Calculated properties

Calculations on gallium aluminum phosphide (Ga2AlP3) (#156) with HSE06@PBE yield a calculated bandgap of 2.25 eV. With HSE06@PBE, we obtain for Ca2PI (#166) (at 4 GPa) a calculated minimum direct band gap of 2.500 eV. Calculations on 2H-SnS2 (#164) (at 3 GPa) with PBE+D3(BJ) (remark: without LO-TO splitting) yield a highest optical phonon frequency at Γ of 338 1/cm. Experimentally, SnS2 (P-3m1) at ambient pressure has a highest zone-centre phonon of 339 cm⁻¹ (single crystal, room-temperature far-infrared reflectivity). With LDA, we obtain for NaMgSb (P4/nmm) a V/N of 25.7 A^3/atom. When it is measured, the volume is 27.57 Å³/atom (diffraction).